Calculated properties

cubic cesium lead chloride in Pm3̄m was studied in SCAN, where its volume equals 35.8 Å³/atom. In experiments on it, the volume is 35.22 Å³/atom (diffraction).
AuNiGe₂ in Pmn2₁ was studied in PBE (remark: doubtful), where its volume equals 17.3 Å³/atom.
GeSbSe in Pnna (under biaxial strain of -0.75% in the (001) plane) was studied in PBE+D3(BJ), where its volume equals 28.6 Å³/atom.
Within PBEsol, TiHf₄C₅ in Immm is found to have a volume of 11.8 Å³/atom.
RuZrPb₂O₆ in P4/mmm was studied in SevenNet-0 (machine-learned potential), where its volume equals 13.9 Å³/atom.
Within PBE, CoPt4Ni3 in P4mm is found to have a volume of 13.5 Å³/atom.
RbF in Pm-3m was studied in PBE, where its volume equals 20.6 Å³/atom. In the lab, RbF (Fm-3m) shows a volume of 22.43 Å³/atom (diffraction).
InAlGa2O6 in Cm was studied in r2SCAN, where its volume equals 11.2 Å³/atom.
GaSnGe₂ in Pmm2 was studied in PBEsol, where its volume equals 20.4 Å³/atom.
Within PBEsol+SOC, α-tin is found to have a volume of 35.1 Å³/atom. In the lab, it shows a volume of 34.19 Å³/atom (diffraction).
Within PBEsol, Ga₃PAs₂ in Pmn2₁ is found to have a volume of 21.8 Å³/atom.
Within PBEsol, alpha-magnesium antimonide is found to have a volume of 25.6 Å³/atom. In experiments on it, the volume is 26.18 Å³/atom (diffraction).
Within LDA, Al₂PAs in P3m1 (uniaxial strain ε = +2% along [0001]) is found to have a volume of 21.4 Å³/atom.
B2 RuTi in Pm3̄m was studied in optB88-vdW, where its volume equals 14.6 Å³/atom. As measured, it has a volume of 14.47 Å³/atom (diffraction).
SrPb2Si2 in P-3m1 was studied in MACE-MPA-0 (machine-learned potential), where its volume equals 28.7 Å³/atom.
tetragonal calcium titanate was studied in PET-OMAD-S (machine-learned potential), where its volume equals 11.0 Å³/atom. When CaTiO3 (I4/mcm) is measured, the volume is 11.76 Å³/atom (298 K, diffraction).
ZnCdTe₂ in P3m1 was studied in PBE+D3(BJ), where its volume equals 31.4 Å³/atom.
Ba3ZrSn2O9 in Cmmm was studied in MACE-MPA-0 (machine-learned potential), where its volume equals 14.9 Å³/atom.
Within PBE, MoCrNi2 in P4/mmm (+2.4% biaxial strain in the (001) plane) (remark: doubtful) is found to have a volume of 12.5 Å³/atom.
Cu2SSe in P3m1 was studied in PBEsol, where its volume equals 17.6 Å³/atom.
hafnium nitride chloride (HfNCl) in R3̄m (under biaxial strain of +1% in the (0001) plane) was studied in PBE+D3(BJ), where its volume equals 17.1 Å³/atom.
Within r2SCAN, rock-salt zirconium nitride (7.5 GPa) is found to have a volume of 11.7 Å³/atom. When ZrN (Fm-3m) at ambient pressure is measured, the volume is 11.99 Å³/atom (diffraction).
Within rev-vdW-DF2, Sn₂Pb₂Au in Ccc2 is found to have a volume of 29.2 Å³/atom.
NbTiC₂ in P4/mmm was studied in PBEsol, where its volume equals 10.5 Å³/atom.